- BiSb in No. 160, (11-20) in-plane biaxial strain of +4.5%, no out-of-plane cell relaxation: PET-OMat-S (machine-learned potential) (remark: without LO-TO splitting) highest Γ-point phonon frequency 110 cm^-1
- Mg3SSeTe in P3m1: PET-OMat-S (machine-learned potential) (remark: without LO-TO splitting) highest Γ-point phonon frequency 342 cm^-1
- AlN in No. 225: LDA (remark: without LO-TO splitting) highest Γ-point phonon frequency 482 cm^-1 [lab value: AlN (F-43m): highest zone-centre phonon = 646 cm⁻¹ (film, infrared spectroscopic ellipsometry)]
- Mg2SnO4 in No. 55: PBE (remark: without LO-TO splitting) highest Γ-point phonon frequency 661 cm^-1
- Hf2Zr3O10 in No. 139: MACE-MPA-0 (machine-learned potential) (remark: without LO-TO splitting) highest Γ-point phonon frequency 690 cm^-1
- Hf2VCo in P4/mmm: MACE-MPA-0 (machine-learned potential) (remark: without LO-TO splitting) highest Γ-point phonon frequency 200 cm^-1
- CsLiI2 in P-3m1: PBE (remark: without LO-TO splitting) highest Γ-point phonon frequency 204 cm^-1
- Sr2AgTlO4 in No. 123: MACE-MPA-0 (machine-learned potential) (remark: without LO-TO splitting) highest Γ-point phonon frequency 670 cm^-1